BaSr2CaSn2Ti2O12 (space group R3m, rhombohedral)
functional: HSE06 hybrid DFT
computed smallest direct gap: 4.116 eV

B-Ta2O5 (space group C2/c, monoclinic), (100) biaxial strain, ε_∥ = +2%, ε_⊥ = 0
functional: GW (G0W0 from HSE06)
computed smallest direct gap: 5.117 eV
observed: unstrained Ta2O5 (Amm2): band gap = 4.0 eV (powder, diffuse reflectance)

Cd2Be4Se3Te3 (space group P3m1), +2.4% biaxial strain in the (0001) plane, other dimensions held
functional: HSE06 hybrid DFT
computed smallest direct gap: 1.378 eV
energy relative to the unstrained cell: 9.702 meV/atom
mean in-plane stress, positive in tension: 2.724 GPa

PtN2 (space group Pa-3), -1.6% biaxial strain in the (001) plane
functional: HSE06 hybrid DFT
computed smallest direct gap: 3.014 eV
energy relative to the unstrained cell: 14.37 meV/atom
mean in-plane stress, positive in tension: -16.39 GPa

NaTlAu2I4 (sodium thallium gold iodide) (space group I222, orthorhombic)
functional: DFT-LDA
computed smallest direct gap: 1.624 eV

PbZrO3 (lead zirconium oxide) (space group R-3, rhombohedral), +1.5% strain along the [0001] axis, no transverse cell relaxation
functional: HSE06 hybrid DFT
remark: doubtful: it relaxed to a cell whose proportions differ from the given one's by over 8%
computed smallest direct gap: 4.907 eV
hole mass (harmonic mean over directions): 0.684 m_e
energy relative to the unstrained cell: 0.287 meV/atom
uniaxial stress, positive in tension: 0.079 GPa

C4H9NO4Se (space group Pc, monoclinic), under 2 GPa
functional: EV93
computed smallest direct gap: 4.021 eV

CaSnC2O6 (space group R-3), +3% biaxial strain in the (0001) plane
functional: HSE06 hybrid DFT
computed smallest direct gap: 5.045 eV
hole mass (harmonic mean over directions): 2.618 m_e
energy relative to the unstrained cell: 7.689 meV/atom
mean in-plane stress, positive in tension: 3.264 GPa

Li2SiO3 (space group Cmc2_1, orthorhombic), uniaxial strain ∥ [010]: +3.6%
functional: DFT-LDA
computed smallest direct gap: 5.490 eV

Pb2CdBr6 (lead cadmium bromide) (space group P-31m, trigonal)
functional: RS-DDH
computed smallest direct gap: 4.139 eV

Th4N2Bi2SO (space group C222), +1.5% biaxial strain in the (100) plane
functional: M06-HF
computed smallest direct gap: 5.106 eV

HfZrSi2O8 (space group Cm), on the lattice of HfZrTi2O8
functional: r²SCAN+rVV10
computed smallest direct gap: 4.801 eV

Cs2AlInC4O12 (space group P-1, triclinic), lattice parameters set to Cs2AlGaC4O12 values
functional: evGW0@r²SCAN
computed smallest direct gap: 7.445 eV

Cs2MgSnSe4 (space group I-42m)
functional: B1WC
computed smallest direct gap: 2.907 eV

Zn3S2Se (space group P-4m2)
functional: GLLB-SC
computed smallest direct gap: 2.912 eV

CBrN (space group Pmmn)
functional: DD-r²SCANH
computed smallest direct gap: 8.711 eV

ZnGaAlS4 (zinc gallium aluminum sulfide) (space group I-4, tetragonal), (001) biaxial strain, ε_∥ = +2.4%, ε_⊥ = 0
functional: r2SCAN meta-GGA
computed smallest direct gap: 3.303 eV

PbTi2SnO6 (space group Fm-3m), at 8 GPa
functional: SG4
computed smallest direct gap: 1.113 eV

CdZn3Se4 (space group I-42m)
functional: B3PW91
computed smallest direct gap: 2.276 eV
observed: CdZn3Se4 (alloy, F-43m): band gap = 2.46 eV (film, 15 K, photoluminescence)

In2Ga5P6Sb (space group R3m, rhombohedral), biaxially strained by +2.25% in the (0001) plane
functional: r²SCAN-L
remark: doubtful: the gap is so narrow that the bands may be crossed or inverted
computed smallest direct gap: 0.084 eV

C6H3I2NO3 (space group P-1)
functional: r²SCAN+D3(BJ)
computed smallest direct gap: 1.953 eV

YSeF (space group P6_3/mmc, hexagonal), lattice parameters set to YSF values
functional: EV93
computed smallest direct gap: 3.155 eV

wurtzite HgS (space group P63mc)
functional: HSEsol
computed smallest direct gap: 0.355 eV
observed: HgS (red HgS, P3121): band gap = 2.1 eV

C6H3I3 (space group P2_12_12_1, orthorhombic)
functional: HSE06+D3
computed smallest direct gap: 4.172 eV

N-Nb2O5 (space group C2/m), -2% biaxial strain in the (001) plane
functional: r2SCAN meta-GGA
computed smallest direct gap: 2.710 eV
observed: unstrained Nb2O5 (orthorhombic, Pbam): band gap = 3.5 eV

InSO3H (space group P-1, triclinic)
functional: optB86b-vdW
computed smallest direct gap: 1.878 eV

B2Cl3I3 (space group P-6), at 1 GPa
functional: DFT-LDA
computed smallest direct gap: 2.417 eV

Ge2PN3 (space group P21)
functional: HSE06 hybrid DFT
computed smallest direct gap: 2.512 eV
median energy of the optical transitions: 5.898 eV

TlAlO2 (space group Ima2), on the lattice of TlGaO2
functional: HSE06 hybrid DFT
computed smallest direct gap: 3.926 eV

MgHgZnTe3 (magnesium mercury zinc telluride) (space group Imm2, orthorhombic)
functional: HSE06 hybrid DFT
computed smallest direct gap: 1.495 eV
hole mass (harmonic mean over directions): 0.269 m_e

NaAlSiSe4 (space group I-4, tetragonal), lattice parameters set to AgAlSiSe4 values
functional: AM05
computed smallest direct gap: 2.755 eV

α-Zn3P2
functional: GW (G0W0 from r²SCAN)
computed smallest direct gap: 0.989 eV
observed: band gap = 1.5 eV (tetragonal, direct)